DFT results

Cu3P2O8 [P-1] by hybrid DFT (HSE06) (remark: not the ground state) → shear modulus (Hill average) 44.82 GPa, Young's modulus (Hill average) 108.3 GPa, largest spin moment on one atom 0.800 μB, Poisson's ratio (Hill average) 0.209, longitudinal speed of sound in a polycrystal 5.301 km/s, transverse speed of sound in a polycrystal 3.216 km/s; vs expt.: ordered moment 0.68 μB (for Cu)
In5GaAlSb7 (indium gallium aluminum antimonide) [R3m, no. 160] by hybrid DFT (HSE06) → calculated band gap 0.00 eV
Hf2Mn4Al3 intermetallic [P-3m1, no. 164] by PBEsol+SOC → net magnetic moment 0.33 μB/atom
C22H32S4 [P-1, no. 2] by rVV10 → formation energy -0.13 eV/atom